Crystal  Symmetry  System  Method  Remark  Result  experiment
HfZrSnSe6  R3  -  rev-vdW-DF2  -  density of states N(E) averaged over approximately E$_F$ ± 0.4 eV 0.268 states/eV per atom  -
NbIrSi  F-43m, cubic  -  DFT-PBEsol  -  atomic volume 17.0 Å^3/atom  NbIrSi (Pnma): volume = 14.76 Å³/atom (diffraction)
Mg$_2$SiO$_4$  P-3m1, trigonal  biaxially strained by -1.6% in the (0001) plane  DFT-r2SCAN  -  harmonic average of the effective mass of holes over crystal directions 3.494 mₑ; strain energy 4.779 meV/atom; mean in-plane stress (negative in compression) -4.326 GPa  -
NiSiP$_2$  Ima2, orthorhombic  -  DFT-PBEsol  -  formation energy -0.26 eV per atom  -
AgGaTe$_2$  P-4m2, tetragonal  -  optB86b-vdW  -  polycrystalline shear modulus in the Voigt-Reuss-Hill approximation 14.12 GPa; polycrystalline Young's modulus (Hill) 38.37 GPa; elastic stiffness c11 64.75 GPa; elastic stiffness c12 29.28 GPa; elastic stiffness c13 39.46 GPa; elastic stiffness c33 61.15 GPa  -
MgAg5  C2/m  -  SevenNet-0 (machine-learned potential)  -  formation energy -0.11 eV per atom  -
Fe$_3$CoPdIr  P3m1, trigonal  -  WC  -  magnetization M 1.65 μB/atom  -
Mo$_5$Al$_2$C$_2$N  R-3m, rhombohedral  -  r2SCAN+rVV10  -  calculated energy band gap 0.00 eV  -
Zr$_4$CrMn$_3$  P4/mmm, tetragonal  -  DFT-PBEsol  doubtful  ρ$_{calc}$ 7.607 g/cm³; ⟨d$_{NN}$⟩ 2.719 Å; unit-cell parameter a 3.161 Å; lattice parameter c 12.71 Å; mean bond length between the Zr site and its 8 nearest neighbours 2.743 Å  -
USiS  P4/nmm, tetragonal  biaxially strained by +0.8% in the (001) plane  TM  -  atomic volume 18.4 Å^3/atom  unstrained USiS (P4/nmm): volume = 19.59 Å³/atom (diffraction)
PdSiS  Pca21  -  SOGGA  -  bulk modulus B 145 GPa  -
FePd$_3$Ag  Cmcm, orthorhombic  -  DFT-r2SCAN  -  magnetization M 0.83 μB/atom  -
Ti$_3$MoPb$_2$  Cmmm, orthorhombic  -  DFT-PBEsol  -  Debye temperature from elastic wave velocities 290.4 K  -
Li5SbO5  C2/m  on the lattice of Li5BiO5  PBEsol+D3(BJ)  -  calculated smallest direct gap 3.094 eV  -
D019 Mn$_3$Ga  P6$_3$/mmc, hexagonal  P = 4 GPa  BEEF-vdW  not the ground state  density of states N(E) averaged over approximately E$_F$ ± 0.2 eV 0.988 states/eV per atom; spin polarization near E$_F$ 29.04 %; max. atomic spin moment m$_s$ 2.923 Bohr magnetons  Mn3Ga (D0_19, P63/mmc) at ambient pressure: ordered moment = 2.4 μB (for Mn)
Be$_4$Zn$_2$Se$_5$Te  P3m1, trigonal  -  PBEsol0  -  calculated energy band gap 3.48 eV  -